| Compound | Symmetry | Case | Functional | Remark | Result | experimental value |
|---|---|---|---|---|---|---|
| CaIn₂Se₄ | No. 227 | - | r2SCAN | - | electron effective mass m* 0.17 m_e | - |
| MoP | No. 194 | - | PBEsol | - | B0 236 GPa | MoP (WC-type hexagonal, P-6m2): bulk modulus 213 GPa (powder, 300 K, high-pressure synchrotron XRD) |
| ordered Hf₀.₅Ti₀.₅B₂ | No. 191 | - | revTPSS | - | ΔHf -1.12 eV atom⁻¹ | - |
| zinc-blende BP | No. 216 | - | AFQMC | - | cohesion energy 5.263 eV atom⁻¹ | cohesive energy 5.14 eV per atom (with the zero-point energy taken out) |
| high-pressure clinoenstatite (MgO₃Si) | No. 15 | -0.75% equibiaxial strain in (001) | SCAN0 | - | calculated E_gap 7.85 eV | unstrained MgO3Si (enstatite, Pbca): band gap 8.8 eV (300 K, normal-incidence specular reflectance) |
| Ba4TeSe3 | R-3m | - | B3PW91 | - | calculated E_gap 2.90 eV | - |
| Cu₂ScTi | No. 51 | - | r2SCAN | - | net magnetic moment μ 0.11 Bohr magnetons per atom | - |
| YCuRh2C | P4/mmm | - | LDA | doubtful: it includes the strain energy of another functional's geometry | ΔHf -0.22 eV atom⁻¹ | - |
| Ag₄CoSn | No. 12 | - | PBEsol+SOC | - | near-Fermi-level density of states (DOS, window half-width ≈ 0.2 eV) 0.731 states/eV per atom; largest single-site spin moment (m_max) 1.558 Bohr magnetons; largest single-atom μ_orb (magnitude) 0.173 Bohr magnetons | - |
| Ni₆SnTa | No. 123 | - | MACE-MPA-0 (machine-learned potential) | - | volume 12.6 Å3/atom | - |
| C7Si9 | R3m | - | LDA | - | near-Fermi-level density of states (DOS, window half-width ≈ 0.4 eV) 0.224 states/eV per atom | - |
| CdTe₆Zn₅ | No. 157 | - | bond-order (force field) | - | Hill shear modulus 21.44 GPa; Young's modulus E in the Hill approximation 56.66 GPa; highest phonon frequency at q = 0 for the cell used in the calculation 240.8 cm^-1; mixing energy relative to ZnTe and CdTe in the P63mc structure 0.090 meV/atom; Hill-averaged Poisson ratio 0.322; longitudinal sound velocity vl (polycrystalline) 3.727 km/s | - |